{"formula": "VTiO₄", "sg": "#12", "case": "(001) face, 18.5 Å thick layer", "xc": "HSE06", "maximum local spin moment [μ_B]": 0.781}
{"formula": "InPd₂Np₂", "sg": "#127", "xc": "HSE06", "remark": "not the ground state", "maximum local spin moment [μ_B]": 3.642}
{"formula": "Mg₁₆PSe₁₅", "sg": "#44", "xc": "PBEsol+D3(BJ)", "maximum local spin moment [μ_B]": 0.295}
{"formula": "Na2Li2IrO4", "sg": "C2/m", "case": "(001) surface, 6.0 Å film", "xc": "r²SCAN+rVV10", "maximum local spin moment [μ_B]": 0.538}
{"formula": "Ni₂SrF₆", "sg": "#162", "xc": "optPBE-vdW", "maximum local spin moment [μ_B]": 1.685}
{"formula": "terbium oxytelluride", "sg": "#139", "xc": "r²SCAN-L", "maximum local spin moment [μ_B]": 5.721}
{"formula": "Ga₁₁NbSe₁₈", "sg": "#1", "xc": "AM05", "maximum local spin moment [μ_B]": 1.424}
{"formula": "CuHo₃SiS₇", "sg": "#173", "xc": "HSE06", "maximum local spin moment [μ_B]": 3.994}
{"formula": "copper(II) tantalate", "sg": "#2", "case": "(100) face, 10.9 Å thick layer", "xc": "HSE06", "remark": "not the ground state", "maximum local spin moment [μ_B]": 0.775}
{"formula": "RuAgCsBrCl₅", "sg": "#1", "xc": "TASK", "maximum local spin moment [μ_B]": 1.351}
{"formula": "RuLiRbF₆", "sg": "#149", "xc": "HSEsol", "maximum local spin moment [μ_B]": 1.673}
{"formula": "manganese metagermanate", "sg": "#15", "xc": "LDA", "remark": "not the ground state", "maximum local spin moment [μ_B]": 4.525, "observed": "ordered moment 4.29 μB (for Mn, 4 K, neutron powder diffraction)"}
{"formula": "FeCo3Al2", "sg": "P4/mmm", "xc": "PBEsol", "maximum local spin moment [μ_B]": 2.811}
{"formula": "CaNi2O5", "sg": "Pmmn", "xc": "HSE06", "maximum local spin moment [μ_B]": 0.851}
{"formula": "UPAs", "sg": "#129", "case": "(100) face, 3.8 Å thick layer", "xc": "PBEsol", "maximum local spin moment [μ_B]": 0.000}
{"formula": "KH₄MnO₂Cl₃", "sg": "#2", "xc": "r²SCAN+rVV10", "maximum local spin moment [μ_B]": 4.402}
{"formula": "orthorhombic copper germanate", "case": "sheet, 2L", "xc": "SCAN+rVV10", "remark": "not the ground state", "maximum local spin moment [μ_B]": 0.699}
{"formula": "CrThS₃", "sg": "#62", "case": "(001) face, 11.7 Å thick layer", "xc": "HSE06", "remark": "not the ground state", "maximum local spin moment [μ_B]": 3.393}
{"formula": "CoCaTeO₅", "sg": "#15", "case": "(010) face, 9.2 Å thick layer", "xc": "r2SCAN", "maximum local spin moment [μ_B]": 2.518}
{"formula": "Cu₂UP₂O₁₀", "sg": "#12", "xc": "PBEsol", "maximum local spin moment [μ_B]": 0.611}
{"formula": "double perovskite NbCoSr₂O₆", "sg": "#225", "case": "rubidium incorporated on the strontium sublattice (Rb_Sr), substituted fraction x = 1/8", "xc": "HSE06", "maximum local spin moment [μ_B]": 2.016}
{"formula": "FeNa₄O₃", "sg": "#9", "case": "neutral sodium monovacancy (V_Na) (site 4 of 4), 32-site supercell", "xc": "HSE06", "maximum local spin moment [μ_B]": 3.398}
{"formula": "LuWO4", "sg": "P2/c", "case": "Re substituting for W, 1 in 4", "xc": "r2SCAN", "remark": "doubtful: differences from other cells or methods may come from unequal k-meshes, smearings or other settings", "maximum local spin moment [μ_B]": 1.555}
{"formula": "Bi₂MnS₄", "sg": "#141", "case": "germanium incorporated on the bismuth sublattice (Ge_Bi), substituted fraction x = 1/8", "xc": "DD-r²SCANH", "remark": "doubtful", "maximum local spin moment [μ_B]": 4.296}